compound	symmetry	case	method	remark	result	measured
Rb3K2CuAsP	R3m	-	PET-OMat-S (machine-learned potential)	-	atomic volume 33.0 Å^3/atom	-
PtSeTe	P3m1	neutral tellurium vacancy (site 1 of 5), supercell size: 45 atoms	rVV10	-	density of states N(E) averaged over approximately E_F ± 0.4 eV 0.400 states/eV per atom	-
PtPd2Ag3	P-3m1	substitutional copper impurity at the palladium site (next to 6 Ag and 6 Pd), doped with 8.33% copper	HSE	doubtful	density of states N(E) averaged over approximately E_F ± 0.4 eV 0.392 states/eV per atom	-
In3N2P	R3	neutral phosphorus vacancy (site 1 of 2), 24-atom supercell, referenced to the pure elements	GGA-PBEsol	-	formation enthalpy 1.45 eV	-
rutile MgF2	P42/mnm	(101) surface, 12.8 Å film	HSE	-	calculated E_gap 8.26 eV	bulk MgF2 (P42/mnm): band gap = 12.4 eV (reflectance)
BaCaCuO3	C2/m	-	r²SCAN	-	density of states N(E) averaged over approximately E_F ± 0.4 eV 0.124 states/eV per atom	-
LaSc2Zn	P4/mmm	neutral zinc vacancy, 32-atom supercell, referenced to the pure elements	GGA-PBEsol	-	formation enthalpy 1.74 eV	-
Pd5Ni	R32	-	r2SCAN-L	-	density of states N(E) averaged over approximately E_F ± 0.4 eV 1.528 states/eV per atom; spin polarisation in the vicinity of the Fermi level -38.82 %; largest on-site spin moment 1.048 Bohr magnetons	-